Computed values

- NpOs2Si2 (No. 139): rMS-RPBEl formation energy -0.28 eV per atom
- CdTe (cadmium telluride) (No. 136): HSE06 calculated band gap 1.63 eV [measured: CdTe (phase not stated): band gap = 1.5 eV (rounded value)]
- In2Ga4AlP7 (No. 160): PET-OMAD-S (machine-learned potential) elastic constant C44 32.35 GPa, Poisson's ratio (Hill average) 0.282, Vickers hardness (empirical estimate) 5.645 GPa, longitudinal speed of sound in a polycrystal 5.466 km/s, transverse speed of sound in a polycrystal 3.011 km/s, elastic Debye temperature 358.5 K
- C6H6O7 (P212121), at 2 GPa: HSE06+D3(BJ) calculated smallest direct gap 6.200 eV, hole mass (harmonic mean over directions) 7.515 m_e
- scheelite-type calcium molybdate, +0.8% biaxial strain parallel to (100): HSE06 calculated smallest direct gap 5.040 eV, hole mass (harmonic mean over directions) 2.143 m_e, energy relative to the unstrained cell 0.526 meV/atom, mean in-plane stress, positive in tension 1.081 GPa [measured: unstrained CaMoO4 (I41/a): band gap = 3.87 eV (powder, optical band gap)]
- InN (indium nitride), +0.75% biaxial strain parallel to (0001): r²SCAN lowest optical phonon at the zone centre (negative if imaginary) 88.49 cm⁻¹
- RbPbBi (No. 186): rSCAN calculated band gap 0.37 eV
- Zr2Pd2InP (I-42d): PBEsol calculated band gap 0.48 eV
- LiIn3 (No. 221): SevenNet-l3i5 (machine-learned potential) shear modulus (Hill average) 3.88 GPa, Young's modulus (Hill average) 11.21 GPa, elastic constant C11 41.16 GPa, elastic constant C12 29.26 GPa, elastic constant C44 2.90 GPa, Poisson's ratio (Hill average) 0.444
- calcium ferrite-type CaAl2O4, +3% (001) biaxial strain, out-of-plane dimension fixed: r²SCANh calculated smallest direct gap 6.516 eV
- NiCu6 (No. 69): r²SCAN density of states within about 0.2 eV of the Fermi level 0.405 states/eV per atom
- Nb2Os3Sn2 (No. 160): SCAN+rVV10 volume 17.5 Å³ per atom
- hexagonal close-packed nickel, -1.5% uniaxial deformation along [0001]: PBEsol net magnetic moment 0.63 μB per atom [measured: unstrained Ni (fcc, Fm-3m): saturation moment per atom = 0.61 μB (0 K)]
- BiSc5Se6Te3 (No. 156): optB88-vdW hole mass (harmonic mean over directions) 0.343 m_e
- Rb2BaSiSe4 (No. 121): LDA mean electron effective mass 0.28 electron masses
- NaLi2AcP2 (No. 164), uniaxially strained by +1.6% along [0001], zero transverse strain: PBEsol onset of strong absorption (10 per μm) 1.414 eV, reflectance at 589 nm 37.81 %, refractive index at 589 nm 3.637, extinction coefficient at 589 nm 1.374, refractive index at 193 nm 1.046, extinction coefficient at 193 nm 2.260
- Cd2WNbN4 (No. 187): LDA volume 11.2 Å³ per atom
- SnGeSe3 (No. 162): HSE06 density of states within about 0.2 eV of the Fermi level 0.319 states/eV per atom
- Ga5Al2P4Sb3 (R3m): PET-OMAD-S (machine-learned potential) shear modulus (Hill average) 31.94 GPa, Young's modulus (Hill average) 81.92 GPa, elastic constant C11 106.2 GPa, elastic constant C12 40.58 GPa, elastic constant C13 35.55 GPa, elastic constant C33 130.0 GPa
- Mo3Rh2Cu3 (No. 155): optB88-vdW density of states within about 0.2 eV of the Fermi level 0.769 states/eV per atom
- Au2CuAl4 (C2/m), at 1 GPa: r²SCAN (remark: doubtful: it relaxed to a cell whose proportions differ from the given one's by over 8%) density of states within about 0.2 eV of the Fermi level 0.265 states/eV per atom
- NbW2 (No. 227): HSE06 density of states within about 0.2 eV of the Fermi level 0.637 states/eV per atom
- MoCo3Si2 (No. 123), in the MoRu3Si2 lattice: r²SCAN mean distance to the nearest neighbour 2.499 Å, mean distance from the Co site to its first shell of neighbours 2.667 Å
- Ga5NAs3Sb (No. 160): HSE06 (remark: doubtful: it includes the strain energy of another functional's geometry) formation energy -0.18 eV per atom
- Cd3ZnSe3Te (No. 6): r²SCAN calculated smallest direct gap 1.142 eV
- La2Rh4FeBi3 (No. 115): r²SCAN (remark: not the ground state) density of states within about 0.2 eV of the Fermi level 0.625 states/eV per atom, spin polarisation near the Fermi level -33.24 %, shear modulus (Hill average) 23.57 GPa, Young's modulus (Hill average) 65.91 GPa, elastic constant C11 144.8 GPa, elastic constant C12 63.64 GPa
- Ba3MgFe2O9 (No. 164): PET-OMat-S (machine-learned potential) (remark: without LO-TO splitting) highest zone-center phonon frequency 509 cm⁻¹
- TiZr2S5Se (No. 8), -2.25% (001) biaxial strain, out-of-plane dimension fixed: LDA (remark: doubtful: the gap is so narrow that the bands may be crossed or inverted) calculated smallest direct gap 0.385 eV
- NiBiNO (No. 129), external pressure of 6 GPa: HSE06 calculated band gap 0.00 eV
- Ga6Al2Se5S3 (No. 156), external pressure of 4 GPa: HSE06+D3 change in volume -10.23 %
- Pd3PtCu4 (No. 123), ordered, space group P4/mmm, 50% unlike pairs: PBEsol volume 13.0 Å³ per atom
- TiCr5Ga2 (No. 115): r²SCAN lattice constant a 4.652 Å, lattice constant c 4.581 Å, density 7.493 g/cm³, shortest distance from Ti to its first shell of neighbours 2.290 Å, longest distance from Ti to its first shell of neighbours 2.290 Å